Calculated properties

We ran MACE-MPA-0 (machine-learned potential) on Zn3Ba2 [Immm, #71] and found that its V/N is 31 Å³ per atom.
We ran r2SCAN+D3(BJ)+SOC on Bi2O2S [Pnnm] and found that its V/N is 18 Å³ per atom.
We ran PET-OMat-S (machine-learned potential) on HfZr2TiO8 [P-42m] (+0.5% biaxial strain in the (100) plane) and found that its V/N is 11 Å³ per atom.
When Ti2BaSrN4 [P4mm, #99] is calculated with PET-OMat-S (machine-learned potential), the V/N is 16 Å³ per atom.
We ran LDA on wurtzite CdO [P63mc] and found that its V/N is 16 Å³ per atom. Experimentally, CdO (Fm-3m) has a volume of 12.95 Å³/atom (diffraction).
When Na3Fr2I3Cl2 [Cm, #8] is calculated with r2SCAN, the V/N is 39 Å³ per atom.
We ran PET-OMat-S (machine-learned potential) on TlIr5 [Cmmm, #65] and found that its V/N is 16 Å³ per atom.
When GaMgP [P4/nmm, #129] is calculated with BEEF-vdW, the V/N is 20 Å³ per atom.
When TiHfN2S [I4mm, #107] is calculated with HSE06, the V/N is 18 Å³ per atom.
When Al6CuZnBa2 [R-3m, #166] is calculated with r2SCAN, the V/N is 23 Å³ per atom.
We ran PET-MAD-S 1.6 (machine-learned potential) on Zn3Si [Pmm2] and found that its V/N is 15 Å³ per atom.
When Mn2FeSn [F-43m] is calculated with r2SCAN, the V/N is 15 Å³ per atom.
When In4GaAs5 [Imm2] (-3% uniaxial strain along [100]) is calculated with r2SCAN, the V/N is 27 Å³ per atom.
We ran PET-OMat-S (machine-learned potential) on GaInAu2Te4 [I-42m, #121] and found that its V/N is 33 Å³ per atom.
When spinel Ga2ZnO4 [Fd-3m, #227] (at 3 GPa) is calculated with r2SCAN, the V/N is 10 Å³ per atom.
When GaCuLaSr [F-43m, #216] is calculated with MS2, the V/N is 26 Å³ per atom.
When Al2Ga2As3Sb [Fmm2, #42] is calculated with LDA, the V/N is 24 Å³ per atom.
We ran r2SCAN+D3(BJ) on Sn3Ti2S7Se3 [P3m1, #156] and found that its V/N is 22 Å³ per atom.
We ran r2SCAN+D3(BJ) on 1T-SiTe2 [P-3m1] (-2% uniaxial strain along [11-20]) and found that its V/N is 28 Å³ per atom.
We ran MACE-MPA-0+D3(BJ) (machine-learned potential) on Zn2PbCs2S4 [C2/m, #12] and found that its V/N is 28 Å³ per atom.
We ran r2SCAN+D4 on AgRbO2 [Cmcm, #63] and found that its V/N is 21 Å³ per atom.
When CsNa2As [R3m] is calculated with PBEsol, the V/N is 36 Å³ per atom.
We ran r2SCAN on LuGeS [P4/nmm, #129] and found that its V/N is 20 Å³ per atom.
When ordered Sn0.25Ge0.375Si0.375 [Cmm2, #35] is calculated with SG4, the V/N is 24 Å³ per atom.
We ran OFR2 on Mn2RuSi [F-43m] (remark: doubtful) and found that its V/N is 12 Å³ per atom.
When NbSi2 [Cmcm, #63] is calculated with rev-vdW-DF2, the V/N is 15 Å³ per atom. When NbSi2 (P6222) is measured, the volume is 14.60 Å³/atom (diffraction).
We ran r2SCAN on Ga2AlPSb2 [P3m1] (+2% biaxial strain in the (10-10) plane) and found that its V/N is 27 Å³ per atom.
We ran PET-OMAD-S (machine-learned potential) on Ga2AlMo3Sb3 [Fmm2, #42] (under biaxial strain of -2.4% in the (100) plane) and found that its V/N is 16 Å³ per atom.
When NiMoZrHf [P4mm, #99] is calculated with r2SCAN, the V/N is 17 Å³ per atom.
We ran BLYP+D3 on CaMg3O4 [Pmmm, #47] and found that its V/N is 11 Å³ per atom.
When MnV3Ti2 [R-3m, #166] is calculated with PET-OMat-S (machine-learned potential), the V/N is 14 Å³ per atom.
We ran PBEsol on AlCr4 [C2/m, #12] (remark: doubtful: it relaxed to a cell whose proportions differ from the given one's by over 8%) and found that its V/N is 12 Å³ per atom.